Computed values

Calculations on rhombohedral La2Ge2Se (space group R-3m, No. 166) (at 4 GPa) with r2SCAN+SOC yield an average volume per atom of 24.7 Å3/atom.
Calculations on orthorhombic Ti2TaAu (space group Ama2, No. 40) with PET-OMAD-S (machine-learned potential) yield an average volume per atom of 16.4 Å3/atom.
Calculations on GdRh2In (space group I4/mmm) with PET-OMat-S (machine-learned potential) yield an average volume per atom of 18.7 Å3/atom.
With r2SCAN+rVV10, we obtain for monoclinic Hg3SSe2 (space group C2/c, No. 15) an average volume per atom of 26.1 Å3/atom.
Calculations on rhombohedral Ta3Mo2 (space group R-3m, No. 166) with optB88-vdW yield an average volume per atom of 17.1 Å3/atom.
As measured, unstrained GeO2 (P42/mnm) has a volume of 9.26 Å³/atom (diffraction). With rigid-ion Morse (force field), we obtain for rutile GeO2 (space group P42/mnm, No. 136) (+1.6% uniaxial strain along [001]) an average volume per atom of 9.5 Å3/atom.
With SevenNet-0 (machine-learned potential), we obtain for matlockite-type GdOCl an average volume per atom of 18.2 Å3/atom.
Calculations on tetragonal HfTiSn2 (space group P4/mmm, No. 123) with r2SCAN-L yield an average volume per atom of 20.7 Å3/atom.
Calculations on rhombohedral RbAlIn2I6 (space group R3, No. 146) with HISS yield an average volume per atom of 44.9 Å3/atom.
Calculations on ZrNbMoN3 (space group P-3m1) with SevenNet-l3i5 (machine-learned potential) yield an average volume per atom of 11.0 Å3/atom.
With r2SCAN, we obtain for Ni4Mg3In5 (space group P-43m) an average volume per atom of 19.1 Å3/atom.
Calculations on Lu3ScC2F4 (space group Cm) with SevenNet-l3i5+D3(BJ) (machine-learned potential) yield an average volume per atom of 14.0 Å3/atom.